DFT results

Crystal, Symmetry, System, measured, Functional, Cell volume per atom [Å³ per atom]
Sn11VO24, Pmm2, -, -, CHGNet 0.3.0 (machine-learned potential), 12.2
L10 FeNi, P4/mmm, pressurized to 1.5 GPa, FeNi (P4/mmm) at ambient pressure: volume 11.49 Å³/atom (diffraction), LDA, 10.3